Task: estimate the r2SCAN result for ReMnAl4 in P4/mmm, #123.
Answer: cell volume per atom 14.4 Å³/atom

Q: What does r²SCAN+U give for lithiophilite (LiMnPO4)?
A: The cell volume per atom is 10.8 Å³/atom.
Experimentally, it has a volume of 10.81 Å³/atom (diffraction).

Q: What does HSE06 give for BaSeO3 in P2_1/m, #11?
A: The cell volume per atom is 17.7 Å³/atom.

Q: What does r2SCAN give for LaMnAl in Amm2, #38?
A: The cell volume per atom is 24.2 Å³/atom.

Q: What does HSE06+D3 give for Li2ZrI6 in R-3, #148?
A: The cell volume per atom is 31.6 Å³/atom.

Q: What does r²SCAN+rVV10 give for AgIn3Sb2Te2 in Cm?
A: The cell volume per atom is 34.2 Å³/atom.

Task: estimate the r²SCAN+U+rVV10 result for VO(AsO4) in P4/n, #85.
Answer: cell volume per atom 11.7 Å³/atom
Experimentally, VO(AsO4) (P21/c) has a volume of 11.92 Å³/atom (298 K, diffraction).

Task: estimate the LAK result for NaLi5P2 in P4/mmm, #123.
Answer: cell volume per atom 13.9 Å³/atom

Task: estimate the HSE06 result for Na3As-type K3As in P6_3/mmc, #194.
Answer: cell volume per atom 37.6 Å³/atom
Experimentally, it has a volume of 36.99 Å³/atom (diffraction).

Task: estimate the r²SCAN+rVV10 result for NaZnAs in F-43m, #216.
Answer: cell volume per atom 20.1 Å³/atom

Task: estimate the PBE result for LaIr3Si2 in Imma, #74.
Answer: cell volume per atom 16.9 Å³/atom

Task: estimate the r2SCAN result for KAg3TiTe4 in P-43m, #215.
Answer: cell volume per atom 34.5 Å³/atom

Q: What does r²SCAN+rVV10 give for Mn(OH)3 in Cc, #9?
A: The cell volume per atom is 7.3 Å³/atom.

Q: What does r²SCAN+rVV10 give for Mo3Si4O8S6 in P-62m?
A: The cell volume per atom is 15.9 Å³/atom.

Q: What does r2SCAN give for K3Cu4F12 in P4/mmm, #123?
A: The cell volume per atom is 13.0 Å³/atom.

Task: estimate the r2SCAN result for Nb2NiB2H in P4/mbm, #127.
Answer: cell volume per atom 9.6 Å³/atom